Computed values

[rigid-ion Morse (force field)] MnZnO2 (space group P-4m2): atomic volume = 12.7 Å^3/atom
[r2SCAN] barium nickel copper arsenide (Ba2NiCuAs2) (space group P-6m2): atomic volume = 24.5 Å^3/atom
[PET-MAD-S 1.6 (machine-learned potential)] Ag5Pd intermetallic (space group R32): atomic volume = 17.0 Å^3/atom
[PBEsol] hafnium cobalt zinc germanide (Hf2CoZnGe2) (space group P3m1): atomic volume = 15.7 Å^3/atom
[r2SCAN] CaHfLi2Se5Sr (space group Cm): atomic volume = 23.6 Å^3/atom
[PET-OMat-S (machine-learned potential)] MgZrAuZn intermetallic (space group F-43m): atomic volume = 18.4 Å^3/atom
[SCAN+rVV10] chromium phosphide (CrP) (space group Cmcm): atomic volume = 11.6 Å^3/atom [expt.: CrP (Pnma): volume 12.47 Å³/atom (diffraction)]
[MACE-MPA-0 (machine-learned potential)] Cr2Ir5Au (space group I4/mmm): atomic volume = 14.4 Å^3/atom